Simulation summary

compound  symmetry  case  method  remark  result  lab value
La2Cl5At  Pm  neutral native astatine interstitial, 32-atom supercell  PBEsol  -  total magnetization of the cell 1 Bohr magnetons; largest single-site spin moment (m_max) 0.431 Bohr magnetons  -
LaTlSeTe  R3m  S substituting for Te, 7.69% S  M06-HF  -  calculated widest DOS gap near the Fermi level E_F 6.900 eV; calculated ε(lowest unoccupied) − ε(highest occupied) 6.900 eV  -
Hf3Zr2C2N3  I4mm  neutral nitrogen vacancy (site 3 of 3), 50-atom supercell  PBEsol  -  density of states N(E) averaged over approximately E_F ± 0.4 eV 0.261 states/eV per atom  -
cubic CsCdCl3  Pm-3m  -  r²SCAN  -  calculated band gap 2.5 eV  CsCdCl3 (P63/mmc): optical gap 4.75 eV (optical absorption)
BaPd2SnSb  P4/nmm  -  HSE06  doubtful  density of states N(E) averaged over approximately E_F ± 0.2 eV 0.387 states/eV per atom  -
(010)-oriented Ge3SSeTe surface  Cm  7.9-Å-thick slab  r²SCAN  -  ionization potential 4.9 eV  -
Mg4CdZnO6  C2/m  neutral zinc vacancy, 48-atom supercell, referenced to the pure elements  PBEsol  -  E_form 4.7 eV  -
Bi2Te3-type In2Te3  -  2D slab, 1L nanosheet  r2SCAN+D3(BJ)  -  WF 5.6 eV  -
Y4Sb3Bi  Pm-3m  -  PET-OMat-S (machine-learned potential)  -  v_L (polycrystal) 3.880 km s⁻¹; transverse sound velocity v_t of the polycrystalline aggregate 2.173 km s⁻¹; θ_D from elastic constants 230.8 K  -
Pt6Ni2Al  C2/m  -  PBEsol  -  v_L (polycrystal) 4.604 km s⁻¹; transverse sound velocity v_t of the polycrystalline aggregate 2.250 km s⁻¹; θ_D from elastic constants 313.4 K  -
TlIn2N3O6  C2  -  HSE06  -  calculated band gap 2.2 eV  -
In4S3Se3  Cm  neutral indium vacancy (site 4 of 4), 30-atom supercell  TASK  -  total magnetization of the cell 1 Bohr magnetons; largest single-site spin moment (m_max) 0.376 Bohr magnetons  -
SrHfO3  R-3c  neutral oxygen vacancy, 30-atom supercell, referenced to the pure elements  HSE06  doubtful: it includes the strain energy of another functional's geometry  E_form 6.7 eV  -
In3GaAs4  Cm  aluminum substitutional on gallium (site 1 of 2), 1 out of 6  MACE-MPA-0 (machine-learned potential)  -  energy of substitution -0.2 eV  -
NbCo5  F-43m  -  PBEsol+DMFT  -  largest screened d-shell local moment in the paramagnetic phase 1.255 Bohr magnetons; max. d-shell μ_inst 1.748 Bohr magnetons  -
hcp Ru  P63/mmc  -  WC  -  density of states N(E) averaged over approximately E_F ± 0.4 eV 0.821 states/eV per atom  -
MgV2O4  I4_1/amd  silver substitutional on magnesium, 1 out of 4  r²SCAN  not the ground state  density of states N(E) averaged over approximately E_F ± 0.4 eV 0.459 states/eV per atom; DOS spin polarization near E_F 99.90 %; total magnetization of the cell 15 Bohr magnetons; largest single-site spin moment (m_max) 1.565 Bohr magnetons  -
(110)-oriented Ta2SnO6 surface  C2/m  7.1-Å-thick slab  r2SCAN+rVV10  -  electron affinity 2.8 eV  -
RhPtAl2  Cmmm  neutral Rh-on-Pt antisite, 32-atom cell, from the pure elements  AM05  doubtful: it includes the strain energy of another functional's geometry  E_form -0.2 eV  -
(001)-oriented MgAg8In2 surface  C2/m  12.6-Å-thick slab  LDA  doubtful  density of states N(E) averaged over approximately E_F ± 0.2 eV 0.318 states/eV per atom  -
Ti2TaRu6Al3  P-3m1  neutral ruthenium vacancy (next to 4 Al and 4 Ti), 36-atom supercell  AM05  -  density of states N(E) averaged over approximately E_F ± 0.4 eV 0.609 states/eV per atom  -
TaCoNiSi3  R3m  gold substitutional on cobalt, 1 out of 4  optB88-vdW  doubtful: the average over energy may be far from the value at the Fermi level itself, and can even change the other way  density of states N(E) averaged over approximately E_F ± 0.4 eV 0.352 states/eV per atom  -
Cd2Si2PAs3  C2  -  r²SCAN  -  incompressibility 72 GPa  -
δ-Al3Ni2  P-3m1  Cr substituting for Al (6-fold site), 1 in 18  PBEsol  -  density of states N(E) averaged over approximately E_F ± 0.4 eV 0.386 states/eV per atom; DOS spin polarization near E_F 17.94 %; total magnetization of the cell 3.055 Bohr magnetons; largest single-site spin moment (m_max) 2.617 Bohr magnetons  -